Simulation summary

Task: estimate the PBEsol result for iridium platinum silicide (IrPtSi) (space group F-43m, cubic).
Answer: mean atomic volume 14.8 Å3/atom

Q: What does SevenNet-0 (machine-learned potential) give for a neutral As vacancy (site 3 of 3) in La2MnPt3As4 (space group P-4m2) (30-atom cell, from the pure elements) (remark: not the ground state)?
A: The formation energy is 1.07 eV.

Q: What does r2SCAN give for the (110) surface of Y3RhNi (space group P21/m) (13.7 Å film)?
A: The surface energy γ is 1.37 J m-2.

Q: What does PBEsol give for the (010) surface of manganese zinc fluoride (MnZnF4) (space group P21/c, monoclinic) (thickness t = 9.6 Å) (remark: not the ground state)?
A: The conduction band minimum below the vacuum level is 4.46 eV.

Task: estimate the AM05+U result for H2MnOCl2 (space group Pnma, orthorhombic).
Answer: maximum local spin moment 4.629 Bohr magnetons

Task: estimate the PET-OMat-S (machine-learned potential) result for α-cobalt (space group P63/mmc, hexagonal).
Answer: mean atomic volume 10.8 Å3/atom
As measured, it has a volume of 11.07 Å³/atom (diffraction).

Q: What does HSE06 give for Zr2Pd9Al (space group P4/mmm)?
A: The mean density of states in a window of roughly ±0.4 eV centred on EF is 0.170 states/eV per atom.

Q: What does r2SCAN give for Zr-site Ti in intermetallic ZrCuGa (space group F-43m, cubic) (sublattice concentration 1/8)?
A: The mean density of states in a window of roughly ±0.4 eV centred on EF is 0.202 states/eV per atom.

Q: What does HSE06 give for Pt-site Pd in intermetallic TiNb2Pt (space group P42/mmc, tetragonal) (sublattice concentration 1/8)?
A: The mean density of states in a window of roughly ±0.4 eV centred on EF is 0.555 states/eV per atom.

Task: estimate the LDA result for the (11-20) surface of Mg4Ag3Sn (space group R-3m) (4.7 Å film).
Answer: mean density of states in a window of roughly ±0.2 eV centred on EF 0.359 states/eV per atom

Task: estimate the r2SCAN result for V substituting for Nb in TaNbWCo9 (space group C2) (1 in 4).
Answer: lattice parameter along the a axis 5.056 Å, lattice constant b 15.18 Å, lattice parameter c 3.576 Å, ⟨d⟩ from the doped site to its 12 NNs 2.491 Å and volume change per atom -0.812 %

Task: estimate the r2SCAN result for potassium magnesium tin telluride (K2MgSnTe4) (space group I-42m, tetragonal).
Answer: conduction-band effective mass 0.40 m_e